Calculated properties

When a (100) surface slab of Ni-Pt compound NiPt (approximately 9 Å thick, {111} in cubic notation) is calculated with GGA-PBE, the net magnetization is 0.6 μ_B/atom.
We ran GGA-PBE on KCuMoN2 [P-4m2] and found that its density of electronic states g(E) within roughly 0.4 eV on either side of the Fermi level is 0.571 states/eV per atom.
We ran GGA-PBE on orthorhombic platinum silicide(001) surface [Pnma] (film thickness 9.0 Å) and found that its E_vac − EF is 4.8 eV. Experiment gives PtSi (Pnma) a work function of 4.97 eV.
We ran r²SCAN+D3(BJ) on a freestanding sheet of hafnium titanium tin sulfide (Hf4TiSnS12) [P-1] (2 monolayers) and found that its ionization potential (IP) is 6.7 eV.
When B1 niobium carbide(110) surface (film thickness 6.3 Å) is calculated with r²SCAN, the E_vac − EF is 3.9 eV. When NbC (Fm-3m) is measured, the work function is 3.8 eV.
When alpha-cristobalite silica(100) surface [P4_12_12] (film thickness 10.2 Å) is calculated with GGA-PBE, the surface energy σ is 1.9 J/m^2. Experimentally, SiO2 (phase not stated) has a mean surface energy of 0.2577 J/m² (powder, filler surface in air, sum of dispersion and polar components, gravimetric wetting measurement).
We ran GGA-PBEsol on CdMnTe2 [Cm] and found that its maximum spin magnetic moment on a single atom is 4.101 Bohr magnetons.
When CaC2-type barium peroxide(110) surface (film thickness 8.0 Å) is calculated with HSE06@PBE (remark: doubtful: the cell, or its vacuum, may be too small for this result), the calculated band gap Eg is 3.7 eV.
When the (100) surface of YTiSi [P4/nmm] (8.1 Å film) is calculated with r²SCAN, the density of electronic states g(E) within roughly 0.2 eV on either side of the Fermi level is 0.623 states/eV per atom, the spin polarization P close to the Fermi level is -13.71 % and the maximum spin magnetic moment on a single atom is 0.917 Bohr magnetons.
When a (010) slab of platinum nickel germanide (PtNiGe2) [P2_1/m] (film thickness 5.4 Å) is calculated with GGA-PBEsol, the E_vac − EF is 4.7 eV.
We ran revPBE on a (10-10) slab of hafnium tantalum carbide (HfTa2C3) [P-3m1] (film thickness 11.0 Å) (remark: doubtful: it includes the strain energy of another functional's geometry) and found that its surface energy σ is 3.7 J/m^2.
When half-Heusler lithium zinc arsenide [F-43m] is calculated with BLYP, the B0 is 46 GPa.
We ran PBE+D3(BJ) on a vanadium atom occupying a tungsten lattice site in NbWSe2Te2 [P3m1] (site fraction 1/4) and found that its ΔE_sub is -0.5 eV.
We ran GGA-PBE on a freestanding sheet of lead bromide and found that its cell length a is 4.490 Å and its vertical distance between the top and bottom atoms is 3.328 Å.
We ran GGA-PBEsol on InAlAsSb(11-20) surface [R3m] (film thickness 4.4 Å) and found that its ionization potential (IP) is 5.1 eV.
We ran DFT-LDA on an iridium atom occupying a cobalt lattice site (IrCo) (site 2 of 2) in Fe-Co-Pt-Ni compound FeCo3PtNi3 [Pmm2] (16.7% Ir substitution) and found that its density of electronic states g(E) within roughly 0.4 eV on either side of the Fermi level is 1.329 states/eV per atom, its spin polarization P close to the Fermi level is -29.21 %, its net spin magnetisation per cell is 17.2 Bohr magnetons and its maximum spin magnetic moment on a single atom is 2.589 Bohr magnetons.
When alpha-quartz BeF2 [P3121] is calculated with r²SCAN (remark: doubtful), the cell length a is 4.670 Å and the lattice parameter c is 5.136 Å. Experimentally, BeF2 (P3121) has a = 4.739, c = 5.188 Å (100 K, diffraction).
We ran GGA-PBEsol on a (11-20) slab of indium aluminum sulfide (InAlS3) [R3c] (film thickness 9.4 Å) and found that its surface energy σ is 0.5 J/m^2.
When zinc aluminum chromium sulfide (Zn2Al3CrS8) [R-3m] is calculated with r²SCAN+rVV10, the calculated band gap Eg is 1.8 eV.
We ran DFT-LDA on ordered Hf0.2Ti0.8N [Immm] and found that its density of electronic states g(E) within roughly 0.4 eV on either side of the Fermi level is 0.402 states/eV per atom.
We ran MACE-MPA-0 (machine-learned potential) on the Co-Pt-Pd-Ni compound CoPtPd4Ni2 [R3m] (remark: doubtful: the cell and its end members may not have kept one structure) and found that its energy relative to the composition-weighted average of CoPd2Ni and PtPd2Ni in their R3m forms is 1.523 meV atom⁻¹.
We ran r²SCAN on the (100) surface of ZrTiN [Pmn21] (6.4 Å film) and found that its density of electronic states g(E) within roughly 0.2 eV on either side of the Fermi level is 0.929 states/eV per atom.
When barium indium tantalate [P4/mmm] is calculated with MACE-MPA-0 (machine-learned potential), the V/N is 15 Å3/atom.
When a freestanding sheet of 1T-tin diselenide [P-3m1] (3 monolayers) is calculated with HSEsol, the calculated direct gap Eg,dir is 1.537 eV. In experiments on bulk SnSe2 (CdI2 type (C6), P-3m1), the smallest direct gap is 1.62 eV (direct transition, optical absorption).